First-principles data

Within GGA-PBEsol, a nanosheet of PbFBr is found to have a directionally averaged hole effective mass (harmonic mean) of 0.903 m_e and an average in-plane Young's modulus of the sheet of 48.79 N/m.
Within PET-OMAD-S (machine-learned potential), Ca2Ga2O5 (Ima2, orthorhombic) (+2.4% uniaxial strain along [010]) is found to have a strain energy of 3.646 meV per atom and a uniaxial normal stress (compression negative) of 4.038 GPa.
Pd2C (I4/mcm, tetragonal) was studied in PBEsol+DMFT, where its maximum long-time d-shell magnetic moment in the paramagnetic phase equals 0.029 μB, its largest instantaneous d-shell moment m_inst equals 0.853 μB and its effective mass enhancement equals 1.048.
Within GGA-PBEsol, ScHfFeGe2 (C2/m) is found to have a DOS near EF (about ±0.2 eV) of 0.685 states/eV per atom, a Voigt–Reuss–Hill shear modulus of 77.51 GPa, an E_Hill of 197.1 GPa, a Poisson's ratio (Voigt–Reuss–Hill average) of 0.271, a longitudinal sound velocity vl (polycrystalline) of 5.329 km/s and an aggregate shear-wave velocity VS of 2.985 km/s.
In experiments on Ni3Sb (Pmmn), the volume is 13.02 Å³/atom (diffraction). Ni3Sb (P63/mmc) was studied in GGA-PBEsol, where its volume equals 12 Å3/atom.
Within r²SCAN, Pd4Al3Ga3 (Pc, monoclinic) is found to have a mass density of 7.426 g/cc, an average distance from each atom to its closest neighbor of 2.525 Å, a unit cell dimension a of 5.202 Å, a b-axis length of 8.436 Å, a lattice constant c of 7.295 Å and a conventional-cell β of 90.04 degrees.
LaNiNb2O7Br (P4/mmm) was studied in r²SCAN, where its formation energy from the elements equals -2.7 eV/atom.
Within rev-vdW-DF2, W2MoSe3STe2 (P1) (P1 order with 46% unlike pairs) is found to have an energy per atom referenced to the Cm-ordered phase with 42% unlike pairs of 4.302 meV per atom and a directionally averaged hole effective mass (harmonic mean) of 1.026 m_e.